Computed values

r²SCAN gives Zr2TiNi (P4/mmm) a V/N of 18.1 Å³/atom. SCAN+rVV10 predicts that trigonal Sn5Pb4Si3 (No. 156) (on the lattice of Sn5Ge4Si3) has a calculated VBM–CBM gap of 0.00 eV. r²SCAN gives rhombohedral Sc2O3 (scandium(III) oxide) (No. 167) a formation energy of -3.84 eV atom⁻¹. In experiments on Sc2O3 (Ia-3), the formation enthalpy is -1918.8 kJ/mol, or -3.9774 eV/atom (298 K). PBEsol+D3(BJ) gives tetragonal K2CdSiSe4 (No. 82) (remark: doubtful: it includes the strain energy of another functional's geometry) a formation energy of -0.81 eV atom⁻¹. GGA-PBEsol predicts that tetragonal Cs2AgCl7 (No. 139) (+2.4% uniaxial strain along [001], other dimensions held) (remark: without LO-TO splitting) has a top zone-centre optical mode of 355 cm-1. GW (G₀W₀@r2SCAN) gives trigonal GaAl5PAs5 (No. 156) (+2.4% biaxial strain in the (0001) plane, other dimensions held) a calculated VBM–CBM gap of 2.02 eV. r2SCAN+D3(BJ)-ATM+SOC gives Ta2O5 (C2/m) (remark: doubtful: a label or description may not fit the structure that was computed) a V/N of 16.9 Å³/atom. Experiment gives Ta2O5 (Pmmm) a volume of 12.73 Å³/atom (diffraction). HSE predicts that tetragonal Mn2Fe2N (No. 123) has a total magnetic moment per atom of 2.64 μ_B/atom. r²SCAN predicts that scheelite calcium tungsten oxide (+2% uniaxial strain along [001]) has a calculated minimum direct energy gap of 4.619 eV. N12 gives trigonal Ca2FeO3 (No. 164) (remark: without LO-TO splitting) a top zone-centre optical mode of 502 cm-1. MACE-MPA-0 (machine-learned potential) predicts that trigonal AlGeO3 (No. 162) has a V/N of 12.2 Å³/atom. GGA-PBEsol gives LaCuS2 (P3m1) (+2.25% shear strain between [0001] and [1-100]) (remark: without LO-TO splitting) a top zone-centre optical mode of 325 cm-1. HSE predicts that monoclinic Ba4Zn2Sb3P (No. 8) has a formation energy of -1.02 eV atom⁻¹. rVV10 gives monoclinic ZrMoS4 (No. 6) a formation energy of -1.13 eV atom⁻¹. HSE predicts that trigonal Ni2AlSi2 (No. 164) (remark: without LO-TO splitting) has a top zone-centre optical mode of 413 cm-1. r²SCAN predicts that orthorhombic InB4N5 (No. 44) (at 3 GPa) (remark: without LO-TO splitting) has a top zone-centre optical mode of 1141 cm-1. r2SCAN+SOC gives SrCo2B2N (I4/mmm) (at 5 GPa) a V/N of 10.7 Å³/atom. SCAN+rVV10 gives CsKScInCl6 (R3) a calculated VBM–CBM gap of 3.06 eV. GGA-PBEsol predicts that tetragonal SrZn2SiAs (No. 107) has a formation energy of -0.40 eV atom⁻¹. r²SCAN gives Cu10CoNi (I4/mmm) a mean density of states in a window of roughly ±0.4 eV centred on EF of 0.441 states/eV per atom, a spin polarization around the Fermi energy of -34.08 % and a largest local spin magnetic moment μ_spin of 2.064 Bohr magnetons. rSCAN gives monoclinic PbSnSeS (No. 12) (remark: doubtful: it includes the strain energy of another functional's geometry) a formation energy of -0.53 eV atom⁻¹. r²SCAN predicts that La3Lu3Bi2O6 (Cm) has a formation energy of -2.97 eV atom⁻¹. r2SCAN+D3(BJ)-ATM predicts that trigonal RaInO6I (No. 149) has a formation energy of -1.57 eV atom⁻¹. DFT-LDA predicts that triclinic Sb2SnSe5 (No. 1) (remark: doubtful) has a directional harmonic mean hole mass ⟨1/mh*⟩⁻¹ of 0.953 mₑ.